formula, symmetry, system, theory, remark, volume [Å³ per atom], measured
Os4Pd5, I4/mmm, -, r2SCAN+rVV10, -, 14.4, -
Sr4Sb2S, No. 139, -, DFT-PBEsol, -, 35.8, -
tetragonal CHN, -, -, DFT (LDA), -, 10.6, -
UPt4Sn, No. 216, -, DFT-PBEsol, -, 17.9, -
ordered Hg0.5Cd0.5Te, No. 115, -, DFT (r2SCAN), -, 35.4, -
ordered Zr0.25Ti0.75O2, No. 6, -, DFT-PBEsol, -, 12.1, -
SrPdP2O6, R3, -, MACE-MPA-0 (machine-learned potential), doubtful: it relaxed to a cell whose proportions differ from the given one's by over 8%, 19.7, -
Hg2ZnSb2, P3m1, +1% biaxial strain in the (0001) plane, DFT (r2SCAN), -, 26.4, -
Mg2Mo3O8, No. 12, -, hybrid DFT (HSE06), -, 10.8, "Mg2Mo3O8 (P63mc): volume 10.93 Å³/atom (293 K, diffraction)"
Mg2Sn5ZnO8, No. 99, -, rev-vdW-DF2, -, 16.5, -
MgZr2Pt4Zn, No. 166, R-3m order with 50% unlike pairs, DFT (r2SCAN), -, 17.2, -
Ca2In3MnS8, No. 166, -, SevenNet-l3i5 (machine-learned potential), -, 24.2, -
VCo5Ga6, No. 71, -, PET-OMat-S (machine-learned potential), -, 12.4, -
ScNiBi2, No. 129, at 0.5 GPa, DFT (r2SCAN), -, 22.2, -
AlGaPbBr6, R3, +0.5% uniaxial strain along [11-20], rev-vdW-DF2, -, 33.5, -
ordered Ge1.5Si1.5N4, No. 146, -, PET-MAD-S 1.6+D3(BJ) (machine-learned potential), -, 10.3, -
B2 CoFe, -, +1.5% biaxial strain in the (110) plane, EAM (force field), -, 11.6, unstrained CoFe (Pm-3m): volume 11.66 Å³/atom (diffraction)
Sc3Ru2Ga, No. 123, -, DFT (r2SCAN), -, 17.1, -
HfTiFe3As2, No. 160, -, revTPSS, -, 13.4, -
Ga3Al3P4N2, P3m1, -3.6% biaxial strain in the (11-20) plane, DFT (r2SCAN), -, 16.1, -
ScPdGa, No. 187, -, SevenNet-l3i5 (machine-learned potential), -, 17.7, -
PbGe2SSe2, No. 44, -, MACE-MPA-0 (machine-learned potential), -, 25.3, -
Y3NiZn2Al3, No. 189, -, DFT (r2SCAN), -, 19.5, -
C18H12N4, No. 2, -1.5% biaxial strain in the (001) plane, r2SCAN+D3(BJ), -, 10.4, "unstrained C18H12N4 (P-1): volume 11.19 Å³/atom (295 K, diffraction)"